Ti6PtGe2 in P-62m, (10-10) surface, 6.2 Å film; PBEsol; average DOS within approximately ±0.2 eV of the Fermi level: 1.484 states/eV per atom
LaIr6Sn4 in P-6m2, neutral tin-site vacancy (VSn) (9-fold site), 33-site supercell, all Δμ = 0 relative to the elemental phases; PET-OMAD-S (machine-learned potential); formation energy E_f: 1.21 eV
Ti3Rh2Pd in P4/mmm, (110) slab, 8.2 Å thick; rMS-RPBEl; average DOS within approximately ±0.2 eV of the Fermi level: 1.094 states/eV per atom
Co4InSe8 in I-4m2, tellurium replacing selenium (TeSe) (3-fold site), 1/16 substitution; r²SCAN; cell parameter a: 7.260 Å; lattice parameter c: 10.27 Å; average distance from the dopant site to its 3 nearest neighbors: 2.516 Å; relative variation of the volume per atom: 0.963 %
ScNiGa5 in P4/mmm; EV93; average DOS within approximately ±0.4 eV of the Fermi level: 0.347 states/eV per atom
Na4NiTeO6 in P-1; HSE06; cell parameter a: 5.402 Å; b lattice parameter: 5.664 Å; lattice parameter c: 9.558 Å; vs measured: a = 5.405, b = 5.668, c = 9.565 Å (293 K, X-ray diffraction, on the paper's own axes)
kagome iron germanide; WC; theoretical bandgap energy: 0.00 eV; vs measured: band gap 0 eV (hexagonal kagome (CoSn type), metallic, no gap)
HfZr2Pd4As4 in P1, neutral As vacancy (site 2 of 4), 33-atom cell; HSE06; average DOS within approximately ±0.4 eV of the Fermi level: 0.210 states/eV per atom
Au6CuSn12 in R-3, (10-11) slab, 7.7 Å thick; r²SCAN+rVV10; average DOS within approximately ±0.2 eV of the Fermi level: 0.389 states/eV per atom
K2H6CoP2O8 in C2/m, sulfur replacing oxygen (SO) (2-fold site), 1/16 substitution; HSE06; substitution energy: 2.78 eV
double perovskite BYNO; r²SCAN; theoretical bandgap energy: 3.52 eV; vs measured: band gap 3.8 eV (powder, diffuse reflectance)
tetragonal MnRh2Sb, (100) slab, 8.2 Å thick; PBEsol; average DOS within approximately ±0.2 eV of the Fermi level: 0.689 states/eV per atom; spin polarisation near the Fermi level: 28.70 %; largest on-site spin moment: 4.183 μ_B
Sr2CuP2O8 in C2/m, (001) slab, 18.8 Å thick; r²SCAN (remark: not the ground state); largest on-site spin moment: 0.700 μ_B
PtCd4 in I4/m; HSE06; average DOS within approximately ±0.4 eV of the Fermi level: 0.219 states/eV per atom
BaPtAl2 in Cmcm, (001) slab, 11.0 Å thick; r²SCAN+SOC; work function Φ: 3.36 eV
WTi2VC4 in R-3m; LDA; average DOS within approximately ±0.4 eV of the Fermi level: 0.380 states/eV per atom
HfTiGe in I4/mmm, (001) slab, 14.7 Å thick; LDA; average DOS within approximately ±0.2 eV of the Fermi level: 0.943 states/eV per atom
Ti6Bi2P in P-62m, (10-10) slab, 18.8 Å thick; PBEsol; surface energy: 1.24 J m⁻²
CeNiBi in F-43m; PBEsol+SOC; net magnetic moment μ: 0.27 μ_B/atom
YSc3C2S2 in P3m1, arsenic replacing sulfur (AsS) (next to 3 Sc and 3 Y), doped with 25% arsenic; WC; theoretical electronic gap between occupied and empty levels: 0.000 eV
FrRbSb3 in Fmmm; HSE06; theoretical widest gap in the density of states around EF: 0.522 eV; theoretical electronic gap between occupied and empty levels: 0.522 eV
Nb2Al3 in C2/m; optB86b-vdW; average DOS within approximately ±0.2 eV of the Fermi level: 0.489 states/eV per atom
YScAl2N4 in P2/m, tin replacing scandium (SnSc), 1/4 substitution; SCAN (remark: doubtful: it includes the strain energy of another functional's geometry); substitution energy: 6.06 eV
RbAu2AsS4 in I222; PBEsol; bulk elastic modulus: 17 GPa